Computed values

Hg2TiI6 (space group R-3, #148) by vdW-DF3-opt2 -> theoretical E<sub>g</sub> 0.68 eV
Cs<sub>2</sub>CuSb (cesium copper antimonide) (space group Cmcm, No. 63) by HSEsol -> theoretical E<sub>g</sub> 1.83 eV
ScMnGa (space group P4/nmm) by r2SCAN -> theoretical E<sub>g</sub> 0.00 eV
Ag<sub>2</sub>HgO<sub>2</sub> (silver mercury oxide) (space group P4<sub>1</sub>2<sub>1</sub>2, No. 92) by HSE06 -> theoretical E<sub>g</sub> 1.46 eV
MnPtO<sub>4</sub> (manganese platinum oxide) (space group Fdd2, No. 43) by r2SCAN -> theoretical E<sub>g</sub> 0.46 eV
Li<sub>8</sub>Ni<sub>19</sub>O<sub>27</sub> (lithium nickel oxide) (space group R3m, No. 160) by r2SCAN+U -> theoretical E<sub>g</sub> 0.00 eV
Co<sub>3</sub>O<sub>6</sub>H (space group Pmn2<sub>1</sub>, No. 31) by HSE06 -> theoretical E<sub>g</sub> 0.31 eV
RbKTe (space group P4/nmm) by HSE06 -> theoretical E<sub>g</sub> 2.68 eV
AgP<sub>2</sub> (silver phosphide) (space group P2<sub>1</sub>/c, No. 14) by r2SCAN+rVV10 -> theoretical E<sub>g</sub> 0.77 eV
Cu<sub>3</sub>BI<sub>6</sub> (space group P1, No. 1) by HSE06+D3 -> theoretical E<sub>g</sub> 2.12 eV
SbI<sub>3</sub> (space group Pnma, No. 62) by r2SCAN+rVV10 -> theoretical E<sub>g</sub> 2.45 eV [measured: SbI3 (R-3): band gap = 2.3 eV]
BiK<sub>6</sub>H<sub>2</sub>I (space group Fm-3m, No. 225) by HSE06 -> theoretical E<sub>g</sub> 1.99 eV
Re<sub>3</sub>BC (space group P6<sub>3</sub>mc, No. 186) by r2SCAN -> theoretical E<sub>g</sub> 0.00 eV
Na<sub>3</sub>Mn<sub>2</sub>O<sub>5</sub> (sodium manganese oxide) (space group C2/m, No. 12) by r2SCAN+U -> theoretical E<sub>g</sub> 1.29 eV
βII-VLi<sub>3</sub>O<sub>4</sub> by an optimally tuned hybrid -> theoretical E<sub>g</sub> 6.96 eV [measured: optical gap = 3.87 eV (single crystal, UV-visible transmission edge)]
SbAs<sub>3</sub>TeS<sub>5</sub> (space group P2<sub>1</sub>, No. 4) by HSE06 -> theoretical E<sub>g</sub> 1.78 eV